Computed values

[r²SCAN, on the structure from r²SCAN+rVV10] BaTi2O5 in C2: optical relative permittivity at the r²SCAN level = 4.93
[DFT (r2SCAN)] SrYScTe4 in P2/m, #10: mass per unit volume = 4.97 g/cm³, energy relative to competing phases = 28 meV per atom, crystal binding energy relative to isolated atoms = 4.39 eV atom⁻¹
[DFT (r2SCAN)] YZrN in P-6m2: compression modulus = 110 GPa
[DFT-PBEsol] kesterite Ag2ZnGeS4 in I-4, temperature: 300: largest principal value of the PBEsol BTE lattice thermal conductivity tensor at 300 K = 1.06 W/(m K), κl,avg (300 K, isotopically pure, BTE, PBEsol) = 1.01 W/(m K), PBEsol-BTE ratio of four-phonon to total scattering for heat-transporting modes at T = 300 K = 31.6 %, PBEsol BTE phonon MFP at 50% thermal conductivity accumulation at 300 K = 13.0 nm, κL along a at 300 K (PBEsol, phonon BTE) = 1.06 W/(m K), b-axis lattice thermal conductivity κ_lat at 300 K (PBEsol, phonon BTE) = 1.06 W/(m K)
[hybrid DFT (HSE06)] rhombohedral Al4C3 in R-3m, temperature: 300: phonon thermal conductivity in the direction of highest conductivity at 300 K from HSE06 Boltzmann transport calculations = 29.56 W/(m K), Tr(κL)/3 of the isotope-pure crystal at 300 K from the phonon Boltzmann equation with HSE06 = 29.38 W/(m K), fraction of the scattering of heat-carrying phonons arising from four-phonon (4ph) processes in an HSE06 Boltzmann transport calculation at 300 K = 4.0 %, phonon mean free path at which the normalized cumulative κL reaches 0.5 (BTE with HSE06, T = 300 K) = 55.8 nm, aa component of the lattice thermal conductivity tensor at 300 K (phonon Boltzmann equation, DFT-HSE06) = 29.56 W/(m K), lattice thermal conductivity along the b axis at 300 K from the Boltzmann transport equation with HSE06 = 29.56 W/(m K)
[r²SCAN+rVV10] DyICl2 in C2/m, #12: mass per unit volume = 4.39 g/cm³, energy relative to competing phases = 28 meV per atom
[hybrid DFT (HSE06)] Ta12WO33 in C2, #5: calculated minimum direct band gap = 4.13 eV, bandgap calculated with spin–orbit coupling (SOC) = 3.72 eV
[hybrid DFT (HSE06)] α-NaVO3: calculated minimum direct band gap = 4.88 eV; vs measured: band gap = 3.1 eV (powder, 295 K, diffuse reflectance)
[r²SCAN+rVV10] AgCu2SbTe4 in I-42m, (114) surface: surface energy γ = 0.45 J m⁻²
[DFT (r2SCAN)] Ti3Cu2 in I4/mmm, #139: magnetization M = 0.00 μ_B/atom
[a Pourbaix diagram (r²SCAN, with tabulated energies of ions and oxides)] Ca4Cd3Pb in I4/mmm, #139, pH: 7: thermodynamic driving force for aqueous decomposition at pH 7 and a potential of 1.23 V = 4.71 eV atom⁻¹, proportion of atoms other than O and H forming aqueous or gaseous species at 1.23 V and pH 7 = 88 %, volume ratio of oxygen-containing solid products to the parent phase at pH 7 and 1.23 V = 0.2
[DFT (r2SCAN)] ErNi2P2 in I4/mmm (remark: 4f moments left out): magnetization M = 0.00 μ_B/atom
[Boltzmann equation in the hybrid HSE06] MgVO3 in Cmcm: HSE06 BTE fraction of phonon thermal conductivity arising from intermode tunneling at 300 K = 2.10 %, average fractional linewidth Γ/ω at T = 300 K from the HSE06 phonon BTE = 1.52 %
[DFT (r2SCAN)] InGeS3 in R-3, (0001) surface: ionization potential = 6.48 eV
[DFT (r2SCAN)] Sm5Pt2Te2 in Cmcm, #63, temperature: 300: four-phonon (4ph) share of scattering among the phonons responsible for heat transport at 300 K from the Peierls–Boltzmann equation in r2SCAN = 8.4 %, r2SCAN BTE mean free path Λ50 at 50% thermal conductivity accumulation at 300 K = 7.5 nm, r2SCAN isotope effect P = (κ_pure − κ_nat)/κ_nat on the lattice thermal conductivity at 300 K = 0.86 %
[DFT-PBEsol] Ti2NbSn in Cmcm, #63: mass per unit volume = 7.29 g/cm³, energy relative to competing phases = -53 meV per atom, DOS(EF) = 0.96 per eV per atom
[DFT (r2SCAN)] γ′-Fe4N in Pm-3m, #221: cell volume per atom = 10.9 Å^3/atom; vs measured: Fe4N (P-43m): volume = 10.89 Å³/atom (diffraction)
[r²SCAN+rVV10] LaAg2Sb2(151) surface in Cmcm, #63: E_vac − EF = 4.19 eV
[Meep, on r²SCAN with the gap of HSE06] ErBO3 in C2/c, #15, gap: HSE06, wavelength: 193, period: 100, width: 30, height: 118: WGP ER (λ = 193 nm) = 0.3 dB, wire-grid polarizer transmittance at 193 nm = 100 %
[r²SCAN+U] Na5Co3F12 in P-62m, #189: formation energy = -2.65 eV atom⁻¹
[DFT (r2SCAN)] Y4AsSe3 in I4/mmm: rms Fermi velocity = 7.53 10⁵ m/s, plasma frequency for light polarized along a = 5.59 eV, ωp,b = 5.59 eV, intraband plasma frequency for c-axis polarisation = 3.64 eV
[DFT (r2SCAN)] HfZr2N4 in Pnma, #62: mass per unit volume = 8.05 g/cm³, crystal binding energy relative to isolated atoms = 7.11 eV atom⁻¹
[DFT (r2SCAN)] LaGaSe2 in Pm, #6: r2SCAN phonon thermal conductivity in the a direction at 300 K from Boltzmann transport theory = 3.05 W/(m K), lattice thermal cond. κ_latt ∥ b (T = 300 K, r2SCAN, Boltzmann eq.) = 3.05 W/(m K), κph ∥ c (300 K, BTE, r2SCAN) = 3.57 W/(m K), r2SCAN BTE mean free path Λ50 at 50% thermal conductivity accumulation at 300 K = 25.0 nm, isotropic average of the lattice thermal conductivity tensor at 300 K without isotopic disorder (phonon Boltzmann equation, r2SCAN meta-GGA) = 3.21 W/(m K), four-phonon (4ph) share of scattering among the phonons responsible for heat transport at 300 K from the Peierls–Boltzmann equation in r2SCAN = 5.9 %
[r²SCAN+rVV10] ScTe4 in P4/mcc, #124 (remark: without scattering by electrons; metallic, and in good metals electrons carry most of the heat; the lattice part leaves out scattering by electrons, so may be too high): κe at 300 K (Wiedemann–Franz, r2SCAN) = 8.70 W/(m K), r2SCAN phonon thermal conductivity in the a direction at 300 K from Boltzmann transport theory = 2.60 W/(m K), lattice thermal cond. κ_latt ∥ b (T = 300 K, r2SCAN, Boltzmann eq.) = 2.60 W/(m K), κph ∥ c (300 K, BTE, r2SCAN) = 3.33 W/(m K), isotropic average of the lattice thermal conductivity tensor at 300 K without isotopic disorder (phonon Boltzmann equation, r2SCAN meta-GGA) = 2.89 W/(m K), largest principal value of the r2SCAN BTE lattice thermal conductivity tensor at 300 K = 3.33 W/(m K)